First-principles data

HfNbC (R3m, #160)
functional: GGA-PBEsol
stiffness matrix element C13: 111.1 GPa
stiffness matrix element C33: 305.2 GPa
stiffness matrix element C44: 21.91 GPa
Drude plasma energy ħω_p averaged over directions: 4.562 eV
free-carrier plasma energy in the ab plane: 4.288 eV
c-axis Drude plasma frequency: 5.066 eV

Heusler ScPd2Sn
functional: GGA-PBEsol
electronic density of states near the Fermi level (within about 0.2 eV): 0.483 states/eV per atom
mean Fermi speed: 4.929 10⁵ m/s
Hill shear modulus: 35.54 GPa
VRH Young's modulus: 98.42 GPa
stiffness matrix element C11: 159.4 GPa
stiffness matrix element C12: 133.6 GPa

Al3BN2P2 (P-4m2, #115)
functional: GGA-PBEsol
incompressibility: 152 GPa

HgAl2S4 (I-4, #82)
functional: GGA-PBE
calculated band gap: 2.04 eV

B2SbP (P-4m2, #115)
functional: LDA
cell volume per atom: 14.2 Å3/atom

Al2NP (P3m1, #156)
functional: PET-OMAD-S (machine-learned potential)
remark: without LO-TO splitting
top zone-centre optical mode: 665 cm^-1

YScAlN3 (P3m1, #156)
functional: GGA-PBEsol
formation energy: -1.63 eV per atom

LaAl2Ge2 (P-3m1, #164), uniaxial ε_[0001] = +2%, ε⊥ = 0
functional: GGA-PBEsol
c-axis resistivity scaling figure of merit (ρ0λ): 56.40 10⁻¹⁶ Ω m²
strain energy: 3.426 meV atom⁻¹
σ (uniaxial, tension positive): 2.375 GPa

Na2LiSb (P6_3mc, #186)
functional: BLYP+D3(BJ)
calculated band gap: 1.24 eV

antiperovskite Sr3NSb (Pm-3m), at 1 GPa
functional: GGA-PBEsol
remark: without LO-TO splitting
top zone-centre optical mode: 245 cm^-1

ZrTa2B6 (R-3m)
functional: GGA-PBE
remark: doubtful
ΔE_mix vs. P6/mmm ZrB2 and P6/mmm TaB2: -15.75 meV atom⁻¹

SiC (P6_3/mmc, #194)
functional: GFN1-xTB (tight binding)
total energy per atom referenced to the zinc-blende (B3) structure: 868.1 meV atom⁻¹

ordered Mg0.5Zn0.5Te (P-4m2, #115), -0.5% biaxial strain parallel to (001)
functional: MS2
harmonic mean of the directional hole effective masses: 0.324 m_e

B2 AuY
functional: GGA-PBE
cell volume per atom: 23.4 Å3/atom
lab value: volume 22.54 Å³/atom (diffraction)

LiPtAl2 (Fm-3m)
functional: LDA
cell volume per atom: 13.5 Å3/atom
lab value: volume 13.44 Å³/atom (diffraction)

MoIr3 (P-6m2)
functional: GGA-PBE
cell volume per atom: 14.7 Å3/atom
lab value: MoIr3 (P63/mmc): volume 14.29 Å³/atom (diffraction)

ordered Na0.25Li1.75Se (P-43m, #215)
functional: GGA-PBEsol
formation energy: -1.21 eV per atom

TaWRuC (P-6m2)
functional: r2SCAN+SOC
electronic density of states near the Fermi level (within about 0.2 eV): 0.551 states/eV per atom

hexagonal close-packed La, -2.25% biaxial strain parallel to (10-10)
functional: PET-MAD-S 1.6 (machine-learned potential)
strain energy: 6.053 meV atom⁻¹
mean biaxial stress (tension positive): -1.120 GPa

Au2S (Pn-3m, #224)
functional: GGA-PBEsol
incompressibility: 82 GPa
lab value: bulk modulus 18.6 GPa (cubic cuprite-type, powder, 300 K, diamond-anvil cell synchrotron XRD)

ferroelectric NaNO2, -1% biaxial strain parallel to (010)
functional: GGA-PBEsol
lowest optical phonon frequency at Γ (imaginary shown as negative): 131.0 cm^-1

B1 LiH
functional: WC
calculated lowest direct band-gap energy E_dir: 2.806 eV

Hf3NbC4 (Pm-3m)
functional: GGA-PBEsol
incompressibility: 273 GPa

B1 LiCl, +3% biaxial strain parallel to (110)
functional: r²SCAN
cell volume per atom: 17.2 Å3/atom
lab value: unstrained LiCl (Fm-3m): volume 17.00 Å³/atom (diffraction)

LiF, under 6 GPa
functional: PET-OMAD-S (machine-learned potential)
lattice thermal conductivity (κxx + κyy + κzz)/3 at room temperature: 25.18 W/m·K
mean κ_lat of the monoisotopic crystal at room temperature: 25.46 W/m·K
lab value: LiF (Fm-3m) at ambient pressure: thermal conductivity 0.113 W/(cm K) (single crystal, at 273 or 293 K)

anti-CdI2-type Ta2C, under 6 GPa
functional: rev-vdW-DF2
electronic density of states near the Fermi level (within about 0.2 eV): 0.237 states/eV per atom

B2 CaCd
functional: WC
electronic density of states near the Fermi level (within about 0.2 eV): 0.657 states/eV per atom
mean Fermi speed: 6.936 10⁵ m/s

RuRhAl2 (P4/mmm, #123), periodic 1/1 multilayer
functional: LDA (VWN)
remark: doubtful
electronic density of states near the Fermi level (within about 0.4 eV): 0.407 states/eV per atom

Li2AuGe (F-43m, #216)
functional: GGA-PBEsol
incompressibility: 72 GPa

ordered Sc0.5In0.5N (R3m, #160), +1.5% uniaxial strain parallel to [11-20]
functional: GGA-PBEsol
cell length a: 3.476 angstrom
unit-cell edge length c: 16.79 angstrom
theoretical density: 5.264 g/cc
average nearest-neighbor distance ⟨dNN⟩: 2.101 angstrom
shortest bond length from Sc to its first coordination sphere: 2.075 angstrom
longest Sc bond length in the first coordination shell: 2.109 angstrom

chalcopyrite ZnGeP2
functional: PET-OMAD-S (machine-learned potential)
incompressibility: 80 GPa
lab value: bulk modulus 79 GPa (energy-dispersive x-ray diffraction in a diamond anvil cell)

IrHg2 (P4/mmm, #123)
functional: LDA
lowest optical phonon frequency at Γ (imaginary shown as negative): 70.31 cm^-1